Within DFT-PBE, Ti2PbBaO6 (Pmm2, orthorhombic) (biaxially strained by -1.5% in the (100) plane) is found to have an atomic volume of 14 Å³/atom. HgAgAsS3 (Cc, monoclinic) was studied in DFT-PBE, where its atomic volume equals 24 Å³/atom. In experiments on HgAgAsS3 (Cc), the volume is 21.86 Å³/atom (diffraction). AlGaInP3 (Cm, monoclinic) (biaxially strained by +1.5% in the (100) plane) was studied in GW (G0W0 from PBE), where its computed min. direct gap equals 1.995 eV. GeBiSbTe4 (I-4m2, tetragonal) was studied in DFT-PBE, where its atomic volume equals 33 Å³/atom. Hf3ZrSe8 (P2/m) was studied in r2SCAN+D3(BJ), where its energy relative to the C2/m ordering equals -0.077 meV per atom. RuAgPd2 (Fm-3m, cubic) was studied in DFT-PBE, where its atomic volume equals 16 Å³/atom. Within AM05, MnNaSb (P4/nmm, tetragonal) (remark: not the ground state) is found to have an average DOS within approximately ±0.2 eV of the Fermi level of 0.648 states/eV per atom, a spin polarization around the Fermi energy of -30.32 % and a maximum local spin moment of 3.799 μB. Experiment gives MnNaSb (P4/nmm) an ordered moment of 4.08 μB (for Mn, at 24 K, by neutron diffraction). TiSrO3 (R3m, rhombohedral) was studied in GLLB-SC, where its computed E_gap equals 4.1 eV. In the lab, TiSrO3 (cubic perovskite, Pm-3m) shows a band gap of 3.25 eV. spinel Co3S4 (biaxially strained by +2% in the (001) plane) was studied in PET-MAD-S 1.6 (machine-learned potential), where its strain energy equals 8.260 meV per atom and its average in-plane normal stress (+ tensile, − compressive) equals 4.490 GPa. Within DFT-PBEsol, AlInPAs (R3m, rhombohedral) is found to have a computed E_gap of 0.7 eV. Zr3Hf3N8 (Imm2) was studied in optB88-vdW, where its computed min. direct gap equals 0.936 eV. AuNi2Ge (Fm-3m, cubic) was studied in revPBE, where its atomic volume equals 14 Å³/atom. Within DFT-PBE, ScGaIn2N4 (Cm, monoclinic) is found to have a mean distance between the scandium site and the 4 closest atoms of 2.104 angstrom. Within DFT (LDA), VSSe (P3m1) is found to have a magnetization M of 0.0 μB/atom. Al2Ru (Fddd, orthorhombic) (uniaxially strained by +2% along [100], zero transverse strain) was studied in PET-MAD-S 1.6 (machine-learned potential) (remark: without LO-TO splitting), where its maximum zone-center phonon frequency (no LO-TO splitting) equals 451 1/cm. Al2Sc2GaYN6 (C2, monoclinic) (under 6 GPa) was studied in PET-OMat-S+D3(BJ) (machine-learned potential), where its atomic volume equals 10 Å³/atom.